r2SCAN meta-GGA predicts that FeNiAs4 [No. 10] has a maximum atomic magnetic moment μ_max of 0.98 μ_B, a μ_0M_s of 0.00 T, a modulus of the electron spin polarization P(EF) of 0.0 % and a magnetic energy difference ΔE = E_other − EFM (lowest-energy other order) of -6 meV per magnetic atom. r2SCAN+U gives beta-MnO2 a maximum atomic magnetic moment μ_max of 2.52 μ_B, a μ_0M_s of 0.00 T and a magnetic energy difference ΔE = E_other − EFM (lowest-energy other order) of -31.2 meV per magnetic atom. In experiments on it, the ordered moment is 2.34 μB (rutile, for Mn, neutron scattering). GGA-PBE gives U4Ru7Si6 [Im-3m] a maximum atomic magnetic moment μ_max of 0.83 μ_B, a μ_0M_s of 0.12 T, a modulus of the electron spin polarization P(EF) of 57 % and a magnetic energy difference ΔE = E_other − EFM (lowest-energy other order) of 9 meV per magnetic atom. r2SCAN meta-GGA predicts that CsRu(PO4)2 [No. 164] has a maximum atomic magnetic moment μ_max of 1.39 μ_B, a μ_0M_s of 0.00 T and a magnetic energy difference ΔE = E_other − EFM (lowest-energy other order) of -139.1 meV per magnetic atom. r2SCAN meta-GGA predicts that G-phase Hf6Co16Ge7 has a maximum atomic magnetic moment μ_max of 1.26 μ_B, a μ_0M_s of 0.00 T, a modulus of the electron spin polarization P(EF) of 0.0 % and a magnetic energy difference ΔE = E_other − EFM (lowest-energy other order) of -37 meV per magnetic atom. r2SCAN meta-GGA gives ThCoB4 [No. 65] a maximum atomic magnetic moment μ_max of 1.40 μ_B, a μ_0M_s of 0.00 T, a modulus of the electron spin polarization P(EF) of 0.0 % and a magnetic energy difference ΔE = E_other − EFM (lowest-energy other order) of -45 meV per magnetic atom. r2SCAN meta-GGA predicts that Al2CrS4 [No. 82] has a maximum atomic magnetic moment μ_max of 3.36 μ_B, a μ_0M_s of 0.00 T and a magnetic energy difference ΔE = E_other − EFM (lowest-energy other order) of -1 meV per magnetic atom. r2SCAN meta-GGA predicts that Ba2GdWO6 [No. 225] has a maximum atomic magnetic moment μ_max of 6.87 μ_B, a μ_0M_s of 0.61 T and a magnetic energy difference ΔE = E_other − EFM (lowest-energy other order) of 23 meV per magnetic atom. r2SCAN+U+rVV10 gives FeBr2 [Pnnm] a maximum atomic magnetic moment μ_max of 3.63 μ_B, a μ_0M_s of 0.00 T and a magnetic energy difference ΔE = E_other − EFM (lowest-energy other order) of -26.7 meV per magnetic atom. Experiment gives FeBr2 (CdI2 type, P-3m1) an ordered moment of 4.4 μB (for Fe, extrapolated to 0 K). Experiment gives FeBr2 (P-3m1) a saturation moment per atom of 1.416 μB (in a saturating field, 4.2 K, magnetization above the metamagnetic transition at 3.15 T). GGA-PBE predicts that NiMo2O7 [R-3] has a maximum atomic magnetic moment μ_max of 1.56 μ_B, a μ_0M_s of 0.12 T and a magnetic energy difference ΔE = E_other − EFM (lowest-energy other order) of 0.0 meV per magnetic atom. r2SCAN+rVV10 predicts that Co3Se4O10Cl2 [C2/m] has a maximum atomic magnetic moment μ_max of 2.54 μ_B, a μ_0M_s of 0.13 T and a magnetic energy difference ΔE = E_other − EFM (lowest-energy other order) of -5 meV per magnetic atom. r2SCAN meta-GGA gives GdFePO [No. 129] a maximum atomic magnetic moment μ_max of 6.84 μ_B, a μ_0M_s of 0.00 T, a modulus of the electron spin polarization P(EF) of 0.0 % and a magnetic energy difference ΔE = E_other − EFM (lowest-energy other order) of -116 meV per magnetic atom.